First-principles data

crystal & space group & system & functional & remark & result & expt. \\
\hline
Mg3 Ni1 O8 Si2 & Pmc2$_1$ & - & rigid-ion Morse (force field) & - & arithmetic mean of the Voigt and Reuss shear moduli 62.72 GPa; polycrystalline Young's modulus (Hill) 161.4 GPa; ν (Hill average) 0.287; polycrystalline longitudinal sound velocity 7.668 km s⁻¹; polycrystalline shear wave velocity 4.194 km s⁻¹; Debye temperature from elastic constants 635.8 K & - \\
Si4 Ta1 V1 & P2 & +1% biaxial strain parallel to (100) & PET-OMAD-S (machine-learned potential) & - & strain energy per atom 3.455 meV/atom; average in-plane stress (tensile positive) 4.043 GPa & - \\
ordered Sn$_{0.5}$Si$_{0.5}$O$_2$ & I$\bar{4}$ & - & DFT (PBE) & - & mass density 3.151 g/cm³; average nearest-neighbour interatomic distance 1.694 angstrom; lattice constant a 5.324 angstrom; length of lattice vector c 7.840 angstrom; average distance from the Sn site to its 4 nearest neighbors 1.957 angstrom & - \\
As1 F6 Rb1 & R$\bar{3}$ & - & PBE0@PBE & - & theoretical VBM–CBM gap 9.00 eV & - \\
Ca1 La2 O6 Ti1 & R$\bar{3}$ & - & DFT (PBE) & - & enthalpy of formation -3.29 eV/atom & - \\
Ag1 Cu1 In1 Sn1 & Pm & - & DFT (PBE) & - & lattice constant a 5.735 angstrom; lattice parameter b 4.246 angstrom; length of lattice vector c 6.945 angstrom; mass density 7.981 g/cm³; average nearest-neighbour interatomic distance 2.715 angstrom; angle β between the conventional lattice vectors a and c 94.89 degrees & - \\
C6 Si5 Sn1 & C2 & under 15 GPa & DFT (r2SCAN) & - & mean atomic volume 10.5 Å³/atom & - \\
ordered Cd$_{0.25}$Zn$_{0.75}$S & P3m1 & - & DFT (r2SCAN) & doubtful: it includes the strain energy of another functional's geometry & enthalpy of formation -0.91 eV/atom & - \\
NaHSeO4 & P21/c & on the lattice of NaHSO4 & PBE0@PBE & - & theoretical lowest direct band-gap energy E$_{dir}$ 6.777 eV & - \\
Ge1 N4 O1 Se1 Si3 & P1 & +1.5% equibiaxial strain in (100), other strain components zero & PBE0@PBE & - & theoretical VBM–CBM gap 5.59 eV & - \\
C2 Si1 Zr1 & R3m & uniaxially strained by +1.6% along [0001], zero transverse strain & rSCAN & - & theoretical lowest direct band-gap energy E$_{dir}$ 1.235 eV & - \\
Hg1 Pb1 S1 Se1 & Pmm2 & - & DFT (PBE) & - & enthalpy of formation -0.24 eV/atom & - \\
C3 Ge2 Pb5 & P3m1 & under 0.5 GPa & DFT-LDA & - & theoretical VBM–CBM gap 0.00 eV & - \\
cubic perovskite BiAlO$_3$ & - & under 2.5 GPa & PET-OMAD-S (machine-learned potential) & - & mean atomic volume 10.4 Å³/atom & - \\
ordered Sc$_{0.5}$Al$_{0.5}$N & P4/mmm & +0.8% biaxial strain parallel to (100) & r2SCAN+D3(BJ) & - & theoretical lowest direct band-gap energy E$_{dir}$ 1.084 eV & - \\
Cs2AgTaS4 & Fddd & +1.5% uniaxial strain along [100] & AM05 & - & mean atomic volume 33.1 Å³/atom & unstrained Cs2AgTaS4 (Fddd): volume = 32.40 Å³/atom (diffraction) \\